Computed values

compound & symmetry & system & experimental value & method & remark & result \\
\hline
FeSe₂ & P6₃/mmc & - & - & revTPSS & - & near-Fermi-level density of states (DOS, window half-width ≈ 0.2 eV) 0.483 states/eV per atom; spin polarisation in the vicinity of the Fermi level 23.59 %; largest local magnetic moment (spin contribution) 2.001 Bohr magnetons \\
Fe₂O₃ & R3̄c & (0001) plane strained biaxially by -3% & unstrained Fe2O3 (hematite, R-3c): ordered moment = 4.9 μB (for Fe, bulk) & r2SCAN meta-GGA & - & near-Fermi-level density of states (DOS, window half-width ≈ 0.2 eV) 0.308 states/eV per atom; spin polarisation in the vicinity of the Fermi level -99.99 %; largest local magnetic moment (spin contribution) 0.956 Bohr magnetons \\
AuSn2Sb2 & Aea2 & -1% biaxial strain in the (001) plane & - & r2SCAN meta-GGA & doubtful: it relaxed to a cell whose proportions differ from the given one's by over 8% & near-Fermi-level density of states (DOS, window half-width ≈ 0.2 eV) 0.413 states/eV per atom; average in-plane stress (σxx + σyy)/2 (tensile > 0) 1.683 GPa \\
D019 SnFe₃ & P6₃/mmc & - & ordered moment = 2.2 μB (for Fe, saturation magnetisation) & GGA-PBEsol & - & near-Fermi-level density of states (DOS, window half-width ≈ 0.2 eV) 0.653 states/eV per atom; spin polarisation in the vicinity of the Fermi level -2.25 %; largest local magnetic moment (spin contribution) 2.299 Bohr magnetons \\
fcc Au & - & - & shear modulus = 28 GPa (fcc, polycrystal), Young's modulus = 80 GPa (fcc, 298 K), C11 = 186 GPa (fcc, single crystal, 298 K), C12 = 157 GPa (fcc) & RPBE & - & near-Fermi-level density of states (DOS, window half-width ≈ 0.2 eV) 0.297 states/eV per atom; mean carrier speed at the Fermi energy 13.19 10⁵ m/s; arithmetic mean of the Voigt and Reuss shear moduli 15.87 GPa; Hill-averaged Young's modulus 45.61 GPa; elastic tensor component C11 134.0 GPa; elastic tensor component C12 114.8 GPa \\
NiSi & F4̄3m & - & - & GGA-PBE & - & near-Fermi-level density of states (DOS, window half-width ≈ 0.2 eV) 0.492 states/eV per atom; mean carrier speed at the Fermi energy 8.316 10⁵ m/s; energy relative to the P213 phase 641.4 meV/atom \\
YZr₂ & R3̄m & - & - & GGA-PBE & - & near-Fermi-level density of states (DOS, window half-width ≈ 0.2 eV) 1.359 states/eV per atom; mean carrier speed at the Fermi energy 2.774 10⁵ m/s \\
AuHf₂ & I4/mmm & lattice fixed to that of Hf₂Cu & - & GGA-PBEsol & - & near-Fermi-level density of states (DOS, window half-width ≈ 0.2 eV) 0.339 states/eV per atom; mean carrier speed at the Fermi energy 5.341 10⁵ m/s \\
ordered TaW₀.₅Mo₁.₅ & Amm2 & [001]–[100] shear strain: +2.25% & - & r2SCAN meta-GGA & - & near-Fermi-level density of states (DOS, window half-width ≈ 0.2 eV) 0.480 states/eV per atom; energy relative to the unstrained structure 3.000 meV/atom; shear stress τ 2.606 GPa \\
Zr₃Se₄Te₂ & P3̄m1 & - & - & GGA-PBE & - & near-Fermi-level density of states (DOS, window half-width ≈ 0.2 eV) 0.209 states/eV per atom \\
Cd3SeTe2 & C222 & -1.5% biaxial strain in the (100) plane & - & GGA-PBE & - & near-Fermi-level density of states (DOS, window half-width ≈ 0.2 eV) 0.008 states/eV per atom; energy relative to the unstrained structure 2.957 meV/atom; average in-plane stress (σxx + σyy)/2 (tensile > 0) -0.990 GPa \\
1T-TaS2 & P-3m1 & - & - & r2SCAN+rVV10 & - & near-Fermi-level density of states (DOS, window half-width ≈ 0.2 eV) 0.498 states/eV per atom; mean carrier speed at the Fermi energy 5.340 10⁵ m/s \\